{"compound": "SrCa₂NSb", "space_group": "P4/mmm", "method": "WC", "remark": "doubtful: the gap is so narrow that the bands may be inverted", "electron effective mass [electron masses]": 0.13}
{"compound": "ZrRh₂Li", "space_group": "P4/mmm", "system": "+1.2% shear strain between [110] and [001]", "method": "HSE06 hybrid DFT", "remark": "without LO-TO splitting", "highest zone-center phonon [cm⁻¹]": 451}
{"compound": "delafossite CuAlO2", "space_group": "R-3m", "system": "+1% biaxial strain in the (10-10) plane", "method": "r2SCAN meta-GGA", "lattice constant a [Å]": 2.839, "lattice constant c [Å]": 17.14, "density [g/cm³]": 5.063, "mean distance to the nearest neighbour [Å]": 1.889, "shortest distance from O to its first shell of neighbours [Å]": 1.885, "longest distance from O to its first shell of neighbours [Å]": 1.916, "observed": "unstrained CuAlO2 (delafossite, R-3m): a = 2.858, c = 16.958 Å; unstrained CuAlO2 (rhombohedral, R-3m): density 5.104 g/cm³ (X-ray)"}
{"compound": "ZnSnSb₂ (zinc tin antimonide)", "space_group": "I4̄2d", "system": "-0.75% biaxial strain in the (110) plane", "method": "DFT (PBEsol)", "lowest optical phonon at the zone centre (negative if imaginary) [cm⁻¹]": 41.77}
{"compound": "Sn₃Pb₃S₂Se₄", "space_group": "C2", "method": "DFT (PBEsol)", "remark": "doubtful: the cell and its end members may not have kept one structure", "energy of mixing from Pb3SSe2 and Sn3SSe2 in the Immm structure [meV/atom]": 1.856}
{"compound": "BaAg₃Ga", "space_group": "I4mm", "method": "r2SCAN-L", "density of states within about 0.2 eV of the Fermi level [states/eV per atom]": 0.523}
{"compound": "AlTe (aluminium monotelluride)", "space_group": "R3m", "method": "PET-OMat-S+D3(BJ) (machine-learned potential)", "mean lattice thermal conductivity at 300 K [W/(m K)]": 8.878, "lattice thermal conductivity across the c axis at 300 K [W/(m K)]": 12.79, "lattice thermal conductivity along the c axis at 300 K [W/(m K)]": 1.062, "mean lattice thermal conductivity at 300 K with a single isotope of each element [W/(m K)]": 9.429}
{"compound": "Ta₃NbAs₄S₄", "space_group": "Pm", "method": "MACE-MPA-0 (machine-learned potential)", "formation energy [eV per atom]": -0.53}
{"compound": "Ba₂CuZn", "space_group": "R3m", "method": "WC", "density of states within about 0.2 eV of the Fermi level [states/eV per atom]": 0.832, "mean Fermi velocity [10⁵ m/s]": 3.956}
{"compound": "Cs₂Ni₂CoS₄", "space_group": "Fmmm", "method": "DFT (PBEsol)", "volume [Å³ per atom]": 23.5}
{"compound": "Mg₂Zn₃S₂Se₃", "space_group": "R3m", "method": "PET-OMat-S (machine-learned potential)", "elastic constant C44 [GPa]": 19.42, "Poisson's ratio (Hill average)": 0.313, "longitudinal speed of sound in a polycrystal [km/s]": 4.700, "transverse speed of sound in a polycrystal [km/s]": 2.452, "elastic Debye temperature [K]": 285.3}
{"compound": "Sc₂Si₃", "space_group": "Imm2", "method": "r2SCAN meta-GGA", "volume [Å³ per atom]": 18.2}
{"compound": "CsGeSeS₂", "space_group": "P1", "method": "DFT (PBEsol)", "static dielectric constant": 10.2}
{"compound": "TaNiCo₃Cu", "space_group": "R3m", "method": "r2SCAN meta-GGA", "density [g/cm³]": 11.05, "mean distance to the nearest neighbour [Å]": 2.443, "lattice constant a [Å]": 4.615, "lattice constant c [Å]": 11.73, "mean distance from Cu to its 6 nearest neighbours [Å]": 2.366, "mean distance from Co to its 6 nearest neighbours [Å]": 2.327}
{"compound": "Ba6SrMg2Ca3", "space_group": "Imm2", "method": "DFT-LDA", "density of states within about 0.4 eV of the Fermi level [states/eV per atom]": 1.315}
{"compound": "Na₂Te₅", "space_group": "C2/m", "method": "PET-OMAD-S (machine-learned potential)", "remark": "doubtful: it relaxed to a cell whose proportions differ from the given one's by over 8%", "formation energy [eV per atom]": -0.37}
{"compound": "Rb₂K₂HgP₂", "space_group": "R3̄m", "method": "DFT (PBEsol)", "remark": "without LO-TO splitting", "highest zone-center phonon [cm⁻¹]": 327}
{"compound": "Cd3Hg2Se5", "space_group": "I-4m2", "system": "-1% uniaxial strain along [100]", "method": "HSE06 hybrid DFT", "theoretical smallest direct gap [eV]": 0.684, "energy relative to the unstrained cell [meV/atom]": 0.429, "uniaxial stress, positive in tension [GPa]": -0.470}
{"compound": "zinc blende indium mononitride", "system": "-1.2% uniaxial strain along [111]", "method": "r2SCAN+D4", "volume [Å³ per atom]": 15.5, "observed": "unstrained InN (P63mc): volume 15.39 Å³/atom (diffraction)"}
{"compound": "YRu2AsSi", "space_group": "I4mm", "method": "r2SCAN meta-GGA", "density of states within about 0.2 eV of the Fermi level [states/eV per atom]": 0.334, "Drude plasma energy (mean over directions) [eV]": 4.635, "Drude plasma energy (in the basal plane) [eV]": 3.931, "Drude plasma energy (along c) [eV]": 5.790, "resistivity times mean free path, ρλ (mean over directions) [10⁻¹⁶ Ω m²]": 15.13, "resistivity times mean free path, ρλ (in the basal plane) [10⁻¹⁶ Ω m²]": 20.57}
{"compound": "W2NbRu2Cu", "space_group": "P4mm", "method": "HSE06 hybrid DFT", "density of states within about 0.2 eV of the Fermi level [states/eV per atom]": 0.731}
{"compound": "AuCd₂Ga", "space_group": "R3m", "method": "DFT (PBEsol)", "remark": "without LO-TO splitting", "highest zone-center phonon [cm⁻¹]": 151}
{"compound": "Ca3MgC8", "space_group": "Immm", "method": "DFT (PBEsol)", "formation energy [eV per atom]": 0.23}
{"compound": "NaSrCaInBr6", "space_group": "R3", "method": "r2SCAN meta-GGA", "electron effective mass [electron masses]": 0.85}